Calculated properties

With TPSS, we obtain for PtCu5 [R-3m] a density of states within about 0.2 eV of the Fermi level of 0.429 states/eV per atom. Calculations on KSn2AsBr2 [P-6m2] with DFT-PBE (remark: doubtful) yield a shear modulus (Hill average) of 12.09 GPa, a Young's modulus (Hill average) of 31.70 GPa, an elastic constant C11 of 38.18 GPa, an elastic constant C12 of 22.39 GPa, an elastic constant C13 of 19.29 GPa and an elastic constant C33 of 56.04 GPa. With DFT-PBEsol, we obtain for Li2CdZnF6 [R3, #146] a mean electron mass of 0.53 electron masses. Calculations on half-Heusler MgNiBi (at 2 GPa) with CHGNet 0.3.0 (machine-learned potential) (remark: without LO-TO splitting) yield a top optical phonon of 160 cm⁻¹. With MACE-MPA-0 (machine-learned potential), we obtain for RuCo [C2/m] a lowest optical phonon at the zone centre (negative if imaginary) of 131.1 cm⁻¹. With PBE+D3(BJ), we obtain for NbV2ReS8 [P3m1, #156] (remark: doubtful) a net moment of 0.16 μB per atom. Calculations on Mg2CdZnO4 [P4/mmm, #123] with SevenNet-l3i5 (machine-learned potential) yield an energy of formation of -1.82 eV per atom. Calculations on CaCuP [P63/mmc, #194] (uniaxial strain ε = +3% along [0001]) with revTPSS yield a calculated band gap of 0.00 eV. Experimentally, CaCuP (hexagonal, planar Cu-P sheets, P63/mmc) has a band gap of 0.9 eV (film, optical transmission and reflection). Calculations on SbFeNi2O6 [R3, #146] with DFT-PBE yield a volume of 10.4 Å³ per atom. With SevenNet-0 (machine-learned potential), we obtain for B20 CoGe [P213] a bulk modulus of 163 GPa. Calculations on MgZn2O3 [P63mc] with HSE06@PBE yield a calculated smallest direct gap of 3.065 eV. When MgZn2O3 (alloy, P63mc) is measured, the band gap is 3.99 eV (film, optical transmission). With DFT-PBE, we obtain for Sb2Se3 [P61, #169] (remark: doubtful: it includes the strain energy of another functional's geometry) an energy of formation of -0.15 eV per atom. In the lab, Sb2Se3 (orthorhombic, Pnma) shows a formation enthalpy of -127.6 kJ/mol, or -0.2645 eV/atom (298 K). With DFT-PBEsol, we obtain for zinc-blende BeS [F-43m, #216] (uniaxial strain ε = -1.5% along [001]) a volume of 14.1 Å³ per atom. With DFT (LDA), we obtain for MgTiO3 [P4mm, #99] (at the lattice parameters of MgHfO3) (remark: without LO-TO splitting) a top optical phonon of 808 cm⁻¹. Measurements on unstrained MgTiO3 (R-3) find a highest zone-centre phonon of 714 cm⁻¹ (powder, 293 K, Raman spectroscopy). Calculations on a sheet of AsSbSe3 with DFT-HSE06 (remark: doubtful: the step to a band edge, which was taken from another method's bands, may not hold here) yield an ionization potential of 5.54 eV. With GFN1-xTB (tight binding), we obtain for ZrPt2Se6 [P-3m1] (-1% uniaxial strain along [1-100]) (remark: doubtful: it relaxed to a cell whose proportions differ from the given one's by over 8%) a density of states within about 0.2 eV of the Fermi level of 0.538 states/eV per atom, an energy relative to the unstrained cell of -1.220 meV/atom and a uniaxial stress, positive in tension of -1.341 GPa.